Simulation summary

crystal; space group; system; experiment; theory; remark; result
Al3 La5 O18 Ti3; C2/m; -; -; HSE06 hybrid DFT; -; "D_calc 5.96 g/cm3; ΔE vs. competing phases 25 meV per atom"
Na2Pd3Pt3GeSi3; Cm; interstitial He; -; r2SCAN meta-GGA; -; M_tot(host cell + one He atom) − M_tot(host cell) 0.00 μB
Li4 S5 Zn3; I-4m2; phosphorus substituting for sulfur; -; r2SCAN, against HSE06's band edges; -; "EC − ED 2.92 eV; ionization energy of the deepest defect level, measured from the nearer band edge 1.03 eV; acceptor ionization energy 1.03 eV; classical capture barrier height in the configuration coordinate diagram 3.02 eV"
Al1 Ge1 W1(110) slab; Fdd2; -; -; r2SCAN meta-GGA; -; work function φ 4.41 eV
ordered BeTe0.25Se0.75; Pmn2_1; carriers: holes; -; HSE06 with spin-orbit coupling where it matters, averaged at 300 K, over all directions; -; average hole effective mass (HSE06) 0.52 mₑ
Cd3 Ir2; P4_132; -; -; r2SCAN meta-GGA; -; ΔHf 0.05 eV per atom
Bi1 Ni2 O6; P-31m; -; -; r2SCANh; -; ΔHf -0.91 eV per atom
Bi1 K1 Se2; C2/c; -; -; r2SCAN+rVV10; -; ΔHf -0.89 eV per atom
PbCd2Zn4In8Se20; P1; -; -; r2SCAN+rVV10; -; ΔHf -0.68 eV per atom
Au1 O3 V1; Pbcm; -; -; HSE06 hybrid DFT; -; "calculated direct gap Eg^dir 1.07 eV; calculated E_gap with SO coupling 0.95 eV"
O17 Sr12 Tl10; C2/m; -; -; HSE06 hybrid DFT; -; net magnetization 0.00 μB per atom
Cs1 Pa1 S4 Sc2; P6_3/mmc; -; -; r2SCAN meta-GGA; -; B0 75 GPa
Au2 Hf1 Sc1; Fm-3m; -; -; r2SCAN meta-GGA; -; "D_calc 13.23 g/cm3; ΔE vs. competing phases 93 meV per atom; cohesion energy 4.94 eV per atom; density of states at the Fermi energy 0.88 per eV per atom"
Ag1 Br4 Sc1(111) slab; Cmmm; -; -; r2SCAN meta-GGA; -; specific surface energy 0.17 J/m²
C1 Cl2 Mg2 Nb2 Se2; P-3m1; -; -; optB86b-vdW; -; net magnetization 0.00 μB per atom
Ag2MgHfO4; C2/c; (22-1) surface; -; r2SCAN meta-GGA; -; specific surface energy 0.96 J/m²
O3 Po1 Sr1; P2_12_12_1; -; -; r2SCAN meta-GGA; -; energy cost of the most favourable interchange of two atoms of different species 0.80 eV
O32 Ti13 Zn6; P2/m; -; -; HSE06 hybrid DFT; -; "D_calc 4.54 g/cm3; ΔE vs. competing phases 78 meV per atom"
Be1 O4 Si1 Zn1; R-3; -; -; HSE06 hybrid DFT; -; calculated energy band gap 5.98 eV
Ag4Ru4O13; F-43m; -; -; r2SCAN meta-GGA; -; "modulus of rigidity (G) 71 GPa; elastic modulus (E) 183 GPa"
magnesium chromate; P6_3mc; -; MgCrO4 (Cmcm): volume = 11.78 Å³/atom (diffraction); r2SCAN meta-GGA; -; volume per atom 12.1 Å^3/atom
B3 beryllium sulphide; -; -; bulk modulus = 105 GPa; r2SCAN meta-GGA; -; B0 97 GPa
Cs1 Ga1 Ge4 Se10; I-4; -; -; r2SCAN+rVV10; -; ΔHf -0.49 eV per atom
La15MoO16Se4S8; Pmm2; -; -; r2SCAN meta-GGA; -; "maximum atomic magnetic moment μ_max 1.50 μB; volume magnetization μ0M 0.00 T; E(lowest non-FM order) − E(FM) -2 meV per magnetic atom"
TaC; P63/mmc; dilute Cu solute; -; r2SCAN meta-GGA; -; "solution energy of Cu 3.26 eV; copper solution energy E_sol at saturation 3.26 eV; change in supercell volume due to one Cu atom -1.0 Å^3; excess of the dissolution enthalpy at saturation over its element-referenced value 0.00 eV"
Mg5 Sc1; P-3m1; interstitial hydrogen; -; r2SCAN meta-GGA; in a cell of 12 atoms; "single-atom hydrogen binding energy in the host 0.24 eV; relaxation volume Ω_rel of an interstitial hydrogen atom 1.8 Å^3"
In15Mo8SbO48; Cmm2; -; -; r2SCANh; the magnetic order is undecided; net magnetization 0.03 μB per atom
F2 H4 Mg1 N2 Zn1; P2_1; -; -; HSE06 hybrid DFT; -; volume per atom 12.2 Å^3/atom
Cu1 I1 Te2; P2_1/c; -; -; DD-r2SCANH with spin-orbit coupling; -; difference between the lowest direct and fundamental band gaps (E_dir − Eg) in DD-r2SCANH 0.07 eV
N4 O1 Si1 Th1 Y2; I4/mcm; -; -; HSE06 hybrid DFT; -; "calculated direct gap Eg^dir 3.04 eV; calculated E_gap with SO coupling 3.05 eV"
Bi4 Hf4 Li1 Re16 Ta14; P4/mmm; -; -; r2SCAN, for its lowest face; -; "γs 0.24 J/m²; workfunction ϕ 2.37 eV"
Hf6 Lu7 N14 Sc1; P1; -; -; r2SCAN meta-GGA; -; B0 229 GPa